First-principles data

Within PBE0, PbF2 (lead fluoride) in Fm-3m, no. 225 is found to have a calculated smallest valence-to-conduction band separation at the same k-point of 6.59 eV. In the lab, it shows a band gap of 5.0 eV (CaF2 type, approximate).
AuTeI in P21/c, no. 14 (geometry from r2SCAN plus rVV10 nonlocal correlation) was studied in DD-RSH-CAM with spin-orbit coupling, where its calculated smallest valence-to-conduction band separation at the same k-point equals 1.33 eV. As measured, it has an optical gap of 0.9 eV (approximate value, spectral reflectance).
zincochromite (zinc chromite) was studied in r²SCAN, where its calculated smallest valence-to-conduction band separation at the same k-point equals 2.66 eV.
rock-salt RbH in Fm-3m was studied in r2SCANh, where its calculated smallest valence-to-conduction band separation at the same k-point equals 3.92 eV. Experiment gives it an optical gap of 4.91 eV (at an unstated temperature, by optical transmission).
Rb3Sb2Br9 in P-3m1, no. 164 was studied in r²SCAN, where its calculated smallest valence-to-conduction band separation at the same k-point equals 2.06 eV. When Rb3Sb2Br9 (P-3m1) is measured, the optical gap is 2.48 eV (at an unstated temperature).
Within r2SCAN+rVV10, CrCl3 (chromium(III) chloride) in C2/m, no. 12 is found to have a calculated smallest valence-to-conduction band separation at the same k-point of 2.44 eV. As measured, it has an optical gap of 3.1 eV (monoclinic layered, optical transmission).
Within LC-ωPBE, tetragonal TlSe in I4/mcm (on the r2SCAN+rVV10 structure) is found to have a calculated smallest valence-to-conduction band separation at the same k-point of 5.07 eV. Experimentally, TlSe (I4/mcm) has a smallest direct gap of 0.99 eV (in the basal plane, polarised optical measurement).
zinc-blende AlAs in F-43m (on the r2SCAN structure) was studied in QSGW, where its calculated smallest valence-to-conduction band separation at the same k-point equals 3.48 eV. In experiments on it, the smallest direct gap is 3.03 eV (zincblende, 300 K, excitonic gap, photoluminescence).
chalcopyrite AgAlS2 in I-42d (on the r2SCAN structure) was studied in G₀W₀@r2SCAN, plus r2SCAN's shift by spin-orbit coupling, where its calculated smallest valence-to-conduction band separation at the same k-point equals 3.43 eV. When it is measured, the band gap is 3.13 eV (chalcopyrite).
Within HSE, demicheleite-(I) (bismuth sulfoiodide) (geometry from r2SCAN plus rVV10 nonlocal correlation) (remark: it relaxed far from the starting structure) is found to have a calculated smallest valence-to-conduction band separation at the same k-point of 2.50 eV. Measurements on BiSI (Pnma) find a smallest direct gap of 1.63 eV (room-temperature photoluminescence peak).
monoclinic lithium zirconate in C2/c, no. 15 was studied in vdW-DF3-opt2, where its calculated smallest valence-to-conduction band separation at the same k-point equals 3.92 eV. In the lab, it shows a smallest direct gap of 5.5 eV (powder, UV-vis diffuse reflectance).
Within r2SCANh, Na2O2 in P-62m is found to have a calculated smallest valence-to-conduction band separation at the same k-point of 4.04 eV.
Within vdW-DF-cx, CsYHgSe3 in Cmcm is found to have a calculated smallest valence-to-conduction band separation at the same k-point of 1.36 eV. Measurements on it find a band gap of 2.54 eV (orthorhombic, single crystal, (001) face, measured on (001) crystal face).
Within HSE, lacunar spinel GaMo4S8 in F-43m, no. 216 is found to have a calculated smallest valence-to-conduction band separation at the same k-point of 1.08 eV.
Pd(IO3)2 (palladium iodate) in Pbca, no. 61 was studied in BEEF-vdW, where its calculated smallest valence-to-conduction band separation at the same k-point equals 1.25 eV.
Within LDA, H-form phosphorus pentoxide is found to have a calculated smallest valence-to-conduction band separation at the same k-point of 5.78 eV.